| Crystal | Space group | Method | Result | experiment |
|---|---|---|---|---|
| Magnéli phase V5O9 | - | rVV10 | lattice constant a 5.527 Å; lattice parameter b 7.067 Å; c lattice constant 8.442 Å; unit cell angle ∠(b, c) 69.35 degrees; angle between the a and c axes 75.18 degrees; unit cell angle ∠(a, b) 70.95 degrees | a = 5.467, b = 7.007 Å (X-ray diffraction, on the paper's own axes) |
| η-TiNi3 | - | HSEsol | volume 11 Å³ per atom | volume = 11.67 Å³/atom (diffraction) |
| monoclinic potassium metasilicate | #14 | rVV10 | lattice constant a 6.278 Å; lattice parameter b 12.772 Å; c lattice constant 15.798 Å; angle between the a and c axes 107.46 degrees | - |
| EuF3 | Pnma | B3LYP | calculated energy band gap 4.7 eV | - |